Simulation summary

Calculations on SrCuGe (P6$_3$/mmc, #194) with BEEF-vdW yield a mean atomic volume of 24.4 A^3/atom. Calculations on W$_2$RuAl (I4/mmm, #139) with DFT-PBEsol yield a mean atomic volume of 14.7 A^3/atom. Calculations on rock-salt TlBr with DFT-r2SCAN yield a mean atomic volume of 37.3 A^3/atom. As measured, TlBr (Pm-3m) has a volume of 31.52 Å³/atom (diffraction). Calculations on zircon (ZrSiO$_4$) (biaxially strained by +4.5% in the (110) plane) with r2SCAN+D3(BJ) yield a mean atomic volume of 11.2 A^3/atom. Measurements on unstrained ZrSiO4 (I41/amd) find a volume of 10.94 Å³/atom (diffraction). With rigid-ion Morse (force field), we obtain for CaO (P6$_3$/mmc, #194) (biaxially strained by +1.5% in the (0001) plane) a mean atomic volume of 14.1 A^3/atom. Measurements on unstrained CaO (Fm-3m) find a volume of 13.92 Å³/atom (300 K, diffraction). Calculations on Ba$_2$LaHfO$_6$ (C2/m, #12) with DFT-PBEsol yield a mean atomic volume of 16.3 A^3/atom. With PET-MAD-S 1.6 (machine-learned potential), we obtain for Fr$_2$RbBiH$_6$ (Fm$\bar{3}$m, #225) a mean atomic volume of 24.2 A^3/atom. With DFT-PBEsol, we obtain for ScBi$_2$SbS$_6$ (P1, #1) (uniaxial [001] strain of +2.4%) a mean atomic volume of 25.6 A^3/atom. Calculations on TiNiCuSi$_2$ (I$\bar{4}$m2, #119) with SG4 yield a mean atomic volume of 12.9 A^3/atom. Calculations on BaYLi2 (P4/mmm) with DFT-HSE06 yield a mean atomic volume of 33.3 A^3/atom. With HSE06+D3(BJ), we obtain for ordered ZrSSe$_{0.5}$Te$_{0.5}$ (P3m1, #156) (biaxially strained by +1.5% in the (0001) plane) a mean atomic volume of 24.1 A^3/atom. With optPBE-vdW, we obtain for Cu3SbTe4 (P-43m) a mean atomic volume of 29.3 A^3/atom.